Task: estimate the DFT (PBE) result for FeRu3Zn2Pb2 in I4mm (on the lattice of FeRu3Zn2Ge2).
Answer: magnetization M 0.28 μB/atom

Task: estimate the PET-OMat-S (machine-learned potential) result for ordered GaP0.5As0.5 in #6.
Answer: E_f -0.37 eV atom⁻¹

Q: What does DFT (PBEsol) give for NiAs-type MgTe (-1% isotropic strain within the (10-10) plane)?
A: The lowest ω_opt(Γ) (< 0 if imaginary) is 96.70 1/cm, the average ε_∞ is 9.039 and the n_avg (long-wavelength limit, mean over directions) is 3.006.

Task: estimate the HSE06@PBE result for AlB3N3P in #44 (at 1.5 GPa).
Answer: calculated lowest direct band-gap energy E_dir 2.986 eV

Task: estimate the DFT (PBEsol) result for Ta4VN5 in #187 (-0.8% isotropic strain within the (0001) plane).
Answer: calculated VBM–CBM gap 0.00 eV

Q: What does DFT-LDA give for zinc-blende SiC (+1.2% uniaxial deformation along [001]) (remark: without LO-TO splitting)?
A: The ω_max(Γ) is 796 1/cm.
Experiment gives unstrained SiC (3C (zinc blende), F-43m) a highest zone-centre phonon of 797.5 cm⁻¹ (292 K, FTIR reflectance).

Q: What does DFT (PBE) give for VNbO4 in #65 (-1.5% uniaxial deformation along [100])?
A: The electronic density of states near the Fermi level (within about 0.2 eV) is 0.611 states/eV per atom, the spin polarization near E_F is 84.69 % and the maximum site-projected spin moment is 1.237 μ_B.

Q: What does DFT (PBE) give for ordered GaP0.875Sb0.125 in #8 (+1.5% uniaxial deformation along [010])?
A: The hole effective mass m_h* harmonically averaged over directions is 0.204 m_0, the energy difference ΔE with respect to the unstrained lattice is 1.759 meV atom⁻¹ and the uniaxial tensile stress (negative in compression) is 1.770 GPa.

Task: estimate the GW (G0W0 from PBE) result for ordered Ti0.5Zr0.5S2 in #156 (uniaxial [11-20] strain of +1.5%, laterally clamped).
Answer: calculated VBM–CBM gap 1.01 eV

Task: estimate the PET-MAD-S 1.6 (machine-learned potential) result for β-NaS (-1.5% isotropic strain within the (11-20) plane).
Answer: average volume per atom 21.4 Å³/atom
Measurements on unstrained NaS (R-3m) find a volume of 26.23 Å³/atom (diffraction).

Q: What does PET-OMat-S (machine-learned potential) give for Li2O in Pn-3m (remark: doubtful: the cell is unstable against strain in DFT)?
A: The elastic constant C11 is 54.31 GPa, the elastic constant C12 is 56.27 GPa and the elastic constant C44 is 28.17 GPa.

Q: What does DFT (PBEsol) give for a 2D sheet of MoTaS2Te2?
A: The average nearest-neighbor distance ⟨d_NN⟩ is 2.514 angstrom, the z_max − z_min of the atomic positions is 3.365 angstrom, the unit-cell parameter a is 3.407 angstrom, the b lattice parameter is 5.908 angstrom and the mean bond length between the Ta site and its 3 nearest neighbours is 2.418 angstrom.

Task: estimate the AM05 result for MnB2 in P6/mmm (-3% biaxial strain in the (0001) plane).
Answer: magnetization M 0.00 μB/atom
As measured, unstrained MnB2 (AlB2 type, P6/mmm) has a saturation moment per atom of 0.0633 μB.

Q: What does MACE-MPA-0 (machine-learned potential) give for BGaAlP3 in Imm2?
A: The Hill-averaged shear modulus G_H is 42.49 GPa, the aggregate Young's modulus Y (VRH) is 109.7 GPa, the ν_VRH is 0.291, the H_V (empirical estimate) is 6.415 GPa, the isotropic aggregate V_P is 6.741 km/s and the aggregate shear-wave velocity V_S is 3.660 km/s.

Task: estimate the r²SCAN+D3(BJ) result for ZrS3 in #11 (-2% isotropic strain within the (001) plane) (remark: without LO-TO splitting).
Answer: ω_max(Γ) 537 1/cm
In experiments on unstrained ZrS3 (ZrSe3 type, P21/m), the highest zone-centre phonon is 530 cm⁻¹ (Ag mode, S-S pair stretch, Raman).

Q: What does DFT-LDA give for ordered CdS0.5Se0.5 in #156?
A: The average volume per atom is 25.7 Å³/atom.